Task: estimate the B1WC result for HfSn₂PtS₈ (space group P3m1) ((0001) in-plane biaxial strain of +1.2%).
Answer: computed VBM–CBM gap 1.61 eV

Task: estimate the PBE0 result for ordered Cd₀.₇₅Zn₀.₂₅S₀.₅Te₀.₅ (space group P3m1).
Answer: computed VBM–CBM gap 1.69 eV

Q: What does HSE06 give for RuNi2Ga (space group P4/mmm) (on the lattice of FeNi2Ga)?
A: The computed VBM–CBM gap is 0.00 eV.

Q: What does LDA give for Cu2GeS3 (space group Imm2) (at 2.5 GPa)?
A: The computed VBM–CBM gap is 0.00 eV.
When Cu2GeS3 (Cc) at ambient pressure is measured, the band gap is 1.65 eV (powder, 295 K, quantum-efficiency edge).

Task: estimate the MS2 result for TiPd₂ (space group I4/mmm) (+3% strain applied along the [100] axis).
Answer: computed VBM–CBM gap 0.00 eV

Q: What does HSE06 give for ordered HfTe₀.₂₅Se₀.₇₅ (space group C2) ((010) in-plane biaxial strain of +1.6%)?
A: The computed VBM–CBM gap is 0.00 eV.

Q: What does HSE06 give for MgHgZnTe3 (space group Imm2)?
A: The computed VBM–CBM gap is 1.50 eV.

Q: What does rev-vdW-DF2 give for ZrPtSe₄ (space group P2/m)?
A: The computed VBM–CBM gap is 0.00 eV.

Q: What does rMS-RPBEl give for B2 PdAl (+1% strain along the [111] axis, no transverse cell relaxation)?
A: The computed VBM–CBM gap is 0.00 eV.

Task: estimate the r2SCAN+rVV10 result for ZnSnSeTe (space group Amm2).
Answer: computed VBM–CBM gap 0.00 eV

Q: What does GW (G₀W₀@HSE06) give for TiGeO4 (space group I-4) (on the lattice of SiGeO4)?
A: The computed VBM–CBM gap is 7.87 eV.

Q: What does BLYP give for MgZrZn (space group P4/nmm)?
A: The computed VBM–CBM gap is 0.00 eV.

Task: estimate the HSE06 result for Al₂SSe₂ (space group Cc).
Answer: computed VBM–CBM gap 3.71 eV

Q: What does PBEsol+DMFT give for MgNiGa₅ (space group P4/mmm)?
A: The computed VBM–CBM gap is 0.00 eV.

Task: estimate the HSE06 result for KAgC₂N₂ (space group R3̄m).
Answer: computed VBM–CBM gap 4.93 eV

Task: estimate the HSE06 result for Sc₅Cu₄Al (space group P4/mmm) (+3% strain applied along the [100] axis).
Answer: computed VBM–CBM gap 0.00 eV

Task: estimate the PBEsol+DMFT result for CrPt₆Cu (space group I4/mmm).
Answer: computed VBM–CBM gap 0.00 eV

Q: What does HSE06 give for Nb₂WTa₅ (space group Imm2)?
A: The computed VBM–CBM gap is 0.00 eV.

Task: estimate the MS-PBEl result for Zr₂PdCu (space group P4/mmm).
Answer: computed VBM–CBM gap 0.00 eV

Task: estimate the DD-RSH-CAM result for Li3WO3H3 (space group R3).
Answer: computed VBM–CBM gap 6.06 eV

Q: What does MS2 give for HfSnO₄ (space group P4̄m2)?
A: The computed VBM–CBM gap is 2.20 eV.

Q: What does SCAN give for cubic scandium dodecaboride (at 4.5 GPa)?
A: The computed VBM–CBM gap is 0.00 eV.
When ScB12 (phase not stated) at ambient pressure is measured, the band gap is 0 eV (a metal, no gap).

Q: What does PBEsol give for VNi₂Pb (space group P2₁/m) (keeping the VNi₂Ge lattice)?
A: The computed VBM–CBM gap is 0.00 eV.

Task: estimate the OFR2 result for CuAg₆ (space group R3̄m) (at 10 GPa).
Answer: computed VBM–CBM gap 0.00 eV